DFT results

| crystal | space group | case | observed | theory | remark | volume [A^3/atom] |
|---|---|---|---|---|---|---|
| Ca2MgGeN | P4/mmm | - | - | HSE06 | - | 19.8 |
| hexagonal Y₃IrCuNiAl₃ | P-6, hexagonal | - | - | SevenNet-0 (machine-learned potential) | - | 19.1 |
| YRu4Si6 | I-42m | - | - | PET-OMat-S (machine-learned potential) | - | 16.3 |
| rhombohedral ordered Mg₀.₅Hg₀.₂₅Zn₀.₂₅S | R3m, rhombohedral | - | - | PBEsol | - | 22.4 |
| tetragonal EuNiSn₃ | I4mm, tetragonal | - | - | PBEsol | - | 23.2 |
| MgSi2 | P42/mnm | - | - | rev-vdW-DF2 | - | 24.1 |
| cubic LiCaH₃ | Pm-3m, cubic | - | - | PBEsol | - | 9.2 |
| HgMg2S2Te | P3m1 | -0.5% uniaxial strain along [0001] | - | vdW-DF3-opt1 | - | 26.6 |
| orthorhombic ordered Hg₀.₇₅Zn₀.₂₅Se | Amm2, orthorhombic | - | - | PBEsol | - | 27.3 |
| rhombohedral lithium gallate | R-3m, rhombohedral | - | LiGaO2 (Pna21): volume = 10.75 Å³/atom (diffraction) | HSE06 | - | 10.8 |
| TiNbBi | P4/nmm | - | - | r²SCAN | - | 19.7 |
| cubic Hf₃Sn | Pm-3m, cubic | - | - | LDA+U | - | 20.3 |
| MnFeCo3Ni3 | Cccm | -1% biaxial strain in the (001) plane | - | MACE-MPA-0 (machine-learned potential) | - | 11.2 |
| triclinic ordered Ca₀.₅Ba₀.₅PTe₁.₅Se₁.₅ | P1, triclinic | - | - | HSE06+D3 | - | 30.8 |
| orthorhombic indium vanadate | Cmcm, orthorhombic | under 5 GPa | InVO4 (Cmcm) at ambient pressure: volume = 13.53 Å³/atom (diffraction) | PBEsol | - | 12.7 |
| Al6Te2Se3S | P3m1 | -1% biaxial strain in the (0001) plane | - | PET-OMAD-S+D3(BJ) (machine-learned potential) | - | 24.2 |
| tetragonal MgCdSc₃Ag | I4/mmm, tetragonal | under biaxial strain of +1% in the (110) plane | - | HSE06 | - | 21.9 |
| Ag2ZnGeSe4 | I-42m | - | - | r²SCAN | - | 24.8 |
| triclinic LiAgHgSnS₃Te | P1, triclinic | - | - | PET-OMat-S (machine-learned potential) | - | 26.5 |
| triclinic C₁₀H₁₄O₄Pt | P-1, triclinic | under biaxial strain of +1% in the (001) plane | unstrained C10H14O4Pt (P-1): volume = 9.54 Å³/atom (200 K, diffraction) | r2SCAN+rVV10 | - | 9.1 |
| cubic IrAl₂ | Fm-3m, cubic | uniaxial strain ∥ [111]: -1% | - | r²SCAN | - | 16.6 |
| tetragonal ordered NiGe₀.₅Si₀.₅ | P4/nmm, tetragonal | under biaxial strain of +1.5% in the (001) plane | - | r²SCAN | - | 12.4 |
| α-oxygen | - | - | - | HSE06+D3 | - | 18.9 |
| rhombohedral sodium trichloride | R-3m, rhombohedral | uniaxial strain ∥ [1-100]: +1% | - | MS1 | doubtful: the cells may differ in a second way, such as a distortion that only some of them made, so their differences needn't come from the stated change | 29.0 |
| ramsdellite TiO2 | Pnma | +1.2% uniaxial strain along [001] | unstrained TiO2 (Pnma): volume = 11.43 Å³/atom (diffraction) | PBEsol | - | 11.3 |
| tetragonal Ti₅ZnGe₂ | I4/mmm, tetragonal | - | - | r²SCAN | - | 15.9 |
| MnFe3Co | I4mm | - | - | PET-OMat-S (machine-learned potential) | - | 11.4 |
| NaRhCl6 | R-3 | - | - | r²SCAN | - | 23.1 |
| orthorhombic Sr₂C₃ | Pnnm, orthorhombic | - | - | PBEsol | - | 19.5 |
| beta′-TaRu | - | - | volume = 15.96 Å³/atom (diffraction) | LDA | - | 15.2 |
| trigonal GaSiO₃ | P-31m, trigonal | - | - | LAK | - | 11.7 |
| tetragonal Ba₂AuAg₃Pb₄ | P-4m2, tetragonal | - | - | r²SCAN | - | 28.7 |